DFT results

CdHg2SeTe2 [P3m1] | HSE06 | volume: 33.4 Å³/atom
ZrInSi2 [P4/mmm] | LAK | volume: 18.7 Å³/atom
orthorhombic CGe5Si2 [Cmm2, No. 35] | GFN1-xTB (tight binding) | volume: 20.4 Å³/atom
orthorhombic AlBGa2P4 [Amm2, No. 38], -3% uniaxial strain along [010] | r²SCAN | volume: 17.8 Å³/atom
CrB-type niobium monoboride [Cmcm, No. 63], +1.6% biaxial strain in the (001) plane | r²SCAN | volume: 11.7 Å³/atom; vs observed: unstrained NbB (Cmcm): volume 11.39 Å³/atom (diffraction)
trigonal AlGaN3Sc [P3m1, No. 156] | PET-MAD-S 1.6 (machine-learned potential) | volume: 9.6 Å³/atom
Ti2Pt2NiCuAl2 [P-4m2], -3% uniaxial strain along [001] | MACE-MPA-0 (machine-learned potential) | volume: 14.3 Å³/atom
monoclinic Ge8Hf2LuSc [Cm, No. 8] | optB88-vdW | volume: 19.2 Å³/atom
orthorhombic Al3Co2Ir [Cmmm, No. 65] | optB86b-vdW | volume: 12.2 Å³/atom
Sr2MgPbS4 [P2/m] | PBEsol | volume: 24.2 Å³/atom
tetragonal Mg2ScY3 [P4/mmm, No. 123], +3% uniaxial strain along [100] | LDA | volume: 26.3 Å³/atom
tetragonal Al5Ir4W [P4/mmm, No. 123] | PBEsol | volume: 13.7 Å³/atom
trigonal MoSe6SnTa [P3m1, No. 156] | LDA | volume: 21.2 Å³/atom
rhombohedral aluminum nitride [R3m, No. 160] | PBEsol+D3(BJ) | volume: 10.3 Å³/atom; vs observed: AlN (P63mc): volume 10.43 Å³/atom (diffraction)
orthorhombic Se4Sr [Cmmm, No. 65] | MACE-MPA-0 (machine-learned potential) | volume: 30.9 Å³/atom
monoclinic BiLaNa2S4 [P2/m, No. 10], +0.5% uniaxial strain along [100] | PBEsol | volume: 24.2 Å³/atom